Calculated properties

Crystal & Space group & Case & experimental value & Method & Result \\
\hline
Ru2Rh & I4/mmm & - & - & DFT (PBEsol) & DOS near E_F (about ±0.2 eV) 0.963 states/eV per atom; ⟨v_F⟩ 5.381 10⁵ m/s; unscreened plasma energy averaged over polarisation directions 8.630 eV; intraband plasma frequency ω_p (E ∥ ab) 9.178 eV; unscreened plasma frequency along c 7.414 eV; direction-averaged ρλ 4.690 10⁻¹⁶ Ω m² \\
monoclinic MoHfSe₄ & C2/m, monoclinic & - & - & rVV10 & DOS near E_F (about ±0.2 eV) 0.592 states/eV per atom; spin polarization ratio near the Fermi energy 6.17 %; largest local spin magnetic moment μ_spin 0.711 μB \\
Sr2Ag3 & Immm & - & - & DFT (PBEsol) & DOS near E_F (about ±0.2 eV) 0.498 states/eV per atom; Voigt–Reuss–Hill shear modulus 15.65 GPa; isotropic Young's modulus in the Voigt–Reuss–Hill (VRH) scheme 42.05 GPa; unscreened plasma energy averaged over polarisation directions 3.997 eV; direction-averaged ρλ 19.45 10⁻¹⁶ Ω m²; Poisson's ratio (Voigt–Reuss–Hill average) 0.344 \\
trigonal TiHf₂Se₃Te₃ & P3m1, trigonal & [112̄0] axis strained uniaxially by +3% & - & r2SCAN+D3(BJ) & DOS near E_F (about ±0.2 eV) 0.200 states/eV per atom; elastic strain energy 6.313 meV/atom; uniaxial stress (tension positive) 2.545 GPa \\
cubic PdSiTe & F4̄3m, cubic & - & - & r2SCAN meta-GGA & DOS near E_F (about ±0.2 eV) 0.177 states/eV per atom; ⟨v_F⟩ 4.628 10⁵ m/s; unscreened plasma energy averaged over polarisation directions 1.864 eV; direction-averaged ρλ 72.59 10⁻¹⁶ Ω m² \\
hexagonal AuTi₄AsN₂ & P6̄m2, hexagonal & - & - & DFT (PBEsol) & DOS near E_F (about ±0.2 eV) 0.473 states/eV per atom; Voigt–Reuss–Hill shear modulus 83.37 GPa; isotropic Young's modulus in the Voigt–Reuss–Hill (VRH) scheme 218.6 GPa; c11 283.9 GPa; c12 139.5 GPa; c13 138.5 GPa \\
hexagonal Zn₃Ni₂Ti₃ & P6̄2m, hexagonal & at the lattice parameters of Ti₃Ni₂Au₃ & - & DFT (PBEsol) & DOS near E_F (about ±0.2 eV) 0.900 states/eV per atom \\
monoclinic InAg₃Sr₂ & Cm, monoclinic & under 3 GPa & - & HSE06 hybrid DFT & DOS near E_F (about ±0.2 eV) 0.481 states/eV per atom \\
rhombohedral Pd₃PtSr₂ & R3̄m, rhombohedral & - & - & r2SCAN+SOC & DOS near E_F (about ±0.2 eV) 0.466 states/eV per atom \\
CaNiAuSi2 & I-4m2 & - & - & r2SCAN meta-GGA & DOS near E_F (about ±0.2 eV) 0.501 states/eV per atom \\
Ag2CuRu & P4mm & - & - & DFT (PBEsol) & DOS near E_F (about ±0.2 eV) 0.973 states/eV per atom; ⟨v_F⟩ 3.378 10⁵ m/s; Voigt–Reuss–Hill shear modulus 49.71 GPa; isotropic Young's modulus in the Voigt–Reuss–Hill (VRH) scheme 135.8 GPa; unscreened plasma energy averaged over polarisation directions 5.659 eV; intraband plasma frequency ω_p (E ∥ ab) 6.266 eV \\
rhombohedral In₂CO & R3̄m, rhombohedral & - & - & r2SCAN+rVV10 & DOS near E_F (about ±0.2 eV) 0.100 states/eV per atom \\
Cu2Si & Immm & - & - & DFT (PBEsol) & DOS near E_F (about ±0.2 eV) 0.261 states/eV per atom; ⟨v_F⟩ 8.709 10⁵ m/s; Voigt–Reuss–Hill shear modulus 51.50 GPa; isotropic Young's modulus in the Voigt–Reuss–Hill (VRH) scheme 139.0 GPa; unscreened plasma energy averaged over polarisation directions 7.441 eV; direction-averaged ρλ 8.749 10⁻¹⁶ Ω m² \\
hexagonal NiTiSb & P6₃mc, hexagonal & - & - & DFT-LDA & DOS near E_F (about ±0.2 eV) 0.753 states/eV per atom \\
rhombohedral In₃Te₄ & R3̄m, rhombohedral & - & - & r2SCAN+D3(BJ)-ATM+SOC & DOS near E_F (about ±0.2 eV) 0.202 states/eV per atom \\
trigonal LaAl₂SiSn & P3m1, trigonal & - & - & N12 & DOS near E_F (about ±0.2 eV) 0.417 states/eV per atom \\
tetragonal Bi₂Mn₂Ba & I4/mmm, tetragonal & under 1 GPa & Bi2Mn2Ba (ThCr2Si2-type, I4/mmm) at ambient pressure: ordered moment 3.83 μB (single crystal, for Mn, 4 K, single-crystal neutron diffraction) & DFT (PBEsol) & DOS near E_F (about ±0.2 eV) 0.142 states/eV per atom; largest local spin magnetic moment μ_spin 3.776 μB \\
orthorhombic Sc₂B₃C & Imm2, orthorhombic & - & - & HSE06 hybrid DFT & DOS near E_F (about ±0.2 eV) 0.184 states/eV per atom \\
PrNiO3 & R-3c & - & - & DFT (PBEsol) & DOS near E_F (about ±0.2 eV) 1.798 states/eV per atom; spin polarization ratio near the Fermi energy 76.31 %; largest local spin magnetic moment μ_spin 1.620 μB \\
rhombohedral Al₄Pt₂Ru & R3̄m, rhombohedral & - & - & DFT (PBEsol) & DOS near E_F (about ±0.2 eV) 0.267 states/eV per atom; Voigt–Reuss–Hill shear modulus 89.62 GPa; isotropic Young's modulus in the Voigt–Reuss–Hill (VRH) scheme 230.1 GPa; c11 307.0 GPa; c12 118.4 GPa; c13 111.3 GPa \\
rhombohedral Cu₅Si & R32, rhombohedral & - & - & HSE06 hybrid DFT & DOS near E_F (about ±0.2 eV) 0.224 states/eV per atom \\
orthorhombic BiSr₂Sb₂ & Immm, orthorhombic & at the lattice parameters of Ba₂BiSb₂ & - & AM05+U & DOS near E_F (about ±0.2 eV) 0.442 states/eV per atom \\
Ta2WSiC4 & P3m1 & +1.6% biaxial strain in the (0001) plane, other dimensions held & - & OFR2 & DOS near E_F (about ±0.2 eV) 0.509 states/eV per atom; elastic strain energy 8.590 meV/atom; avg. in-plane stress (+ = tension) 6.888 GPa \\
tetragonal Co₅Cr & P4/mmm, tetragonal & - & - & r2SCAN meta-GGA & DOS near E_F (about ±0.2 eV) 0.819 states/eV per atom; spin polarization ratio near the Fermi energy -24.88 %; largest local spin magnetic moment μ_spin 1.917 μB \\